First-principles data

Within r2SCAN+D3(BJ), Cu2Ga2O5 (R3m) is found to have a theoretical band gap of 0.00 eV.

Within DD-RSH-CAM, HgAlSI (P3m1) is found to have a theoretical band gap of 2.09 eV.

TaAl (Cmmm) was studied in PBEsol, where its theoretical band gap equals 0.00 eV. In experiments on TaAl (phase not stated), the band gap is 0 eV (metallic, no gap).

Within HSE06, MoB3 (R-3m) ((0001) biaxial strain, ε = +1.6%) is found to have a theoretical band gap of 0.00 eV.

SrAl2O4 (Pnma) was studied in r2SCAN+D3(BJ), where its theoretical band gap equals 5.19 eV. As measured, SrAl2O4 (P21) has a band gap of 6.5 eV.

Co3Al2Ge (Cmmm) (cell parameters taken from Co3Ga2Ge) was studied in rev-vdW-DF2, where its theoretical band gap equals 0.00 eV.

ZnCdAl2Cl8 (P1) was studied in DD-r2SCANH, where its theoretical band gap equals 5.60 eV.

HgBeZn2S2Se2 (P2) was studied in HSE06, where its theoretical band gap equals 2.08 eV.